La4RuAg (F-43m) by r2SCAN+rVV10 -> average volume per atom 28.5 Å³ per atom
NbLaN2 (P63/mmc, no. 194) by r2SCAN -> average volume per atom 13.5 Å³ per atom
Sn8TiHf7F48 (Fm-3m, no. 225) by r2SCAN0 -> average volume per atom 21.0 Å³ per atom
Zr4MgN5 (I4/m, no. 87) by PBEsol -> average volume per atom 11.5 Å³ per atom
BiAgCuBaSb (P4/nmm, no. 129) by r2SCAN+rVV10 -> average volume per atom 26.1 Å³ per atom
Al2Ti3O (P4132, no. 213) by r2SCAN -> average volume per atom 13.6 Å³ per atom
rock-salt YS (Fm-3m) by r2SCAN -> average volume per atom 21.1 Å³ per atom; vs observed: volume = 20.65 Å³/atom (diffraction)
W8NbTa2 (C2/m, no. 12) by r2SCAN -> average volume per atom 16.4 Å³ per atom
Sc4TeS2 (Cmcm, no. 63) by r2SCAN+rVV10 -> average volume per atom 20.2 Å³ per atom
Mn7AuN2 (P4/mmm) by r2SCAN -> average volume per atom 12.8 Å³ per atom
MoSc3Zn4Ag8F28 (Pm, no. 6) by r2SCAN -> average volume per atom 13.9 Å³ per atom
Au2HgGeTe2Se2 (C2, no. 5) by r2SCAN+rVV10 -> average volume per atom 27.4 Å³ per atom
In32Sc15LuO72 (P3, no. 143) by r2SCAN -> average volume per atom 12.4 Å³ per atom
bismuthinite (Bi2S3) (Pnma) by r2SCAN+rVV10 -> average volume per atom 26.8 Å³ per atom; vs observed: volume = 25.36 Å³/atom (diffraction)
NiCu3 (Pm-3m) by r2SCAN -> average volume per atom 11.1 Å³ per atom
BiTmTe3 (R3m, no. 160) by r2SCAN+U+rVV10 -> average volume per atom 33.9 Å³ per atom
In18Sc36BN18 (P3m1, no. 156), no spin by r2SCAN -> average volume per atom 17.0 Å³ per atom
m-lithium zirconate by r2SCAN -> average volume per atom 10.1 Å³ per atom
ZrNi4Pd (F-43m) by r2SCAN -> average volume per atom 12.7 Å³ per atom
W8Sn5O22 (P63/m, no. 176) by HSE06 -> average volume per atom 13.9 Å³ per atom
Co2Tb3Ge4 (C2/m, no. 12) by r2SCAN -> average volume per atom 18.9 Å³ per atom
ZrZnCuTe3 (C2/m, no. 12) by r2SCAN -> average volume per atom 26.5 Å³ per atom
Ga35BiSe36 (P3m1, no. 156) by HSE06+D3 -> average volume per atom 24.0 Å³ per atom
pyrochlore Y2Ge2O7 (Fd-3m) by PBE0 -> average volume per atom 11.0 Å³ per atom; vs observed: Y2Ge2O7 (P41212): volume = 13.02 Å³/atom (diffraction)
AlFe7 (I4/mmm, no. 139) by r2SCAN+rVV10 -> average volume per atom 11.7 Å³ per atom
GaCdAgTe3 (Cm, no. 8) by r2SCAN -> average volume per atom 32.2 Å³ per atom
CuBi2KS4 (Cmc21, no. 36) by r2SCAN+rVV10 -> average volume per atom 24.2 Å³ per atom; vs observed: volume = 24.71 Å³/atom (diffraction)
NaK2BP2 (C2/m, no. 12) by r2SCAN -> average volume per atom 27.1 Å³ per atom; vs observed: volume = 27.16 Å³/atom (diffraction)
Ag2Te2S (C2/m, no. 12) by r2SCAN+rVV10 -> average volume per atom 26.8 Å³ per atom
Al6Ni5 (Immm, no. 71) by r2SCAN -> average volume per atom 12.5 Å³ per atom
Au3SnBi2 (Cmcm) by r2SCAN+rVV10 -> average volume per atom 24.4 Å³ per atom
CdY2 (I4/mmm, no. 139) by r2SCAN -> average volume per atom 28.7 Å³ per atom